Calculated properties

Task: estimate the r²SCAN result for NaCaBiWO6 (space group Pna21).
Answer: enthalpy of formation -2.30 eV atom⁻¹

Q: What does r²SCAN give for Ta8Si9As7 (space group P4mm)?
A: The enthalpy of formation is -0.53 eV atom⁻¹.

Q: What does r²SCAN+rVV10 give for Cu2CdGeTeSe3 (space group Cm)?
A: The enthalpy of formation is -0.34 eV atom⁻¹.

Q: What does r²SCAN+U give for Fe7CrMo12O48 (space group P1)?
A: The enthalpy of formation is -1.88 eV atom⁻¹.

Q: What does r²SCAN give for Ni2InRuO6 (space group R3)?
A: The enthalpy of formation is -1.29 eV atom⁻¹.

Q: What does r²SCAN give for Al4SnO8 (space group C2/m)?
A: The enthalpy of formation is -2.83 eV atom⁻¹.

Q: What does r²SCAN+rVV10 give for LiSrAs (space group P-6m2)?
A: The enthalpy of formation is -1.12 eV atom⁻¹.

Task: estimate the r²SCAN+rVV10 result for LiAgIn2Se4 (space group P2/m).
Answer: enthalpy of formation -0.73 eV atom⁻¹

Task: estimate the GGA-PBEsol result for HfCu (space group P4/nmm).
Answer: enthalpy of formation -0.16 eV atom⁻¹

Task: estimate the r²SCAN result for TaMoSi2N5 (space group P3m1).
Answer: enthalpy of formation -1.09 eV atom⁻¹

Q: What does r²SCAN give for Ca9As2S6 (space group Pnma)?
A: The enthalpy of formation is -2.11 eV atom⁻¹.

Q: What does r²SCANh give for ZnB6N6 (space group P-62m)?
A: The enthalpy of formation is -1.21 eV atom⁻¹.

Task: estimate the r²SCAN+rVV10 result for SrCa2SnTe4 (space group P4/mmm).
Answer: enthalpy of formation -1.52 eV atom⁻¹

Experimentally, BiSI (Pnma) has a formation enthalpy of -121.7 kJ/mol (powder, 298 K, EMF of concentration cells).
Q: What does r²SCAN+rVV10 give for BiSI (bismuth sulfoiodide) (space group P-3m1)?
A: The enthalpy of formation is -0.46 eV atom⁻¹.

Q: What does r²SCAN give for Ru3Ir2ZnSi4 (space group P212121)?
A: The enthalpy of formation is -0.56 eV atom⁻¹.

Q: What does r²SCAN+rVV10 give for Cs2NiTe2 (space group Cmmm)?
A: The enthalpy of formation is -0.84 eV atom⁻¹.

Q: What does r²SCAN give for ordered LiTa0.75Nb0.25O3 (space group R3)?
A: The enthalpy of formation is -2.91 eV atom⁻¹.

Task: estimate the r²SCAN result for Ti6TlB11 (space group R-3m).
Answer: enthalpy of formation -1.00 eV atom⁻¹

Task: estimate the r²SCAN result for Zr2Fe3Co (space group R-3m).
Answer: enthalpy of formation -0.20 eV atom⁻¹

Task: estimate the r²SCAN result for Zr8In (space group I4/mmm).
Answer: enthalpy of formation -0.10 eV atom⁻¹

Q: What does r²SCAN+rVV10 give for CuIn5Se4S4 (space group F-43m)?
A: The enthalpy of formation is -0.67 eV atom⁻¹.

Task: estimate the r²SCAN result for Ti2Os3Si (space group Immm).
Answer: enthalpy of formation -0.72 eV atom⁻¹

Task: estimate the r²SCAN+rVV10 result for CsSe4S5 (space group P-1).
Answer: enthalpy of formation -0.23 eV atom⁻¹

Q: What does r²SCAN give for SrZn2As2 (space group P-3m1)?
A: The enthalpy of formation is -0.81 eV atom⁻¹.

As measured, ZrI2 (phase not stated) has a formation enthalpy of -62 kcal/mol, or -0.896 eV/atom (298 K).
Q: What does rev-vdW-DF2 give for ZrI2 (zirconium diiodide) (space group P63/mmc)?
A: The enthalpy of formation is -0.91 eV atom⁻¹.

Q: What does r²SCAN give for Y2HfN3 (space group P-3m1)?
A: The enthalpy of formation is -1.97 eV atom⁻¹.

Task: estimate the HSE result for YCuOTe (space group P4/nmm).
Answer: enthalpy of formation -2.02 eV atom⁻¹

Q: What does r²SCAN give for Y2Zr5O13 (space group P1)?
A: The enthalpy of formation is -3.75 eV atom⁻¹.

Task: estimate the r²SCAN+rVV10 result for TlGaO2(OH)2 (space group Cm).
Answer: enthalpy of formation -1.28 eV atom⁻¹

Q: What does r²SCAN give for ordered W0.5Mo1.5N3 (space group P63/mcm)?
A: The enthalpy of formation is -0.57 eV atom⁻¹.

Task: estimate the B3LYP result for Li3GeBO5 (space group Pna21).
Answer: enthalpy of formation -2.29 eV atom⁻¹

Task: estimate the r²SCAN+U result for Ba2SrLa2Cu2Ti3O15 (space group Pma2).
Answer: enthalpy of formation -2.98 eV atom⁻¹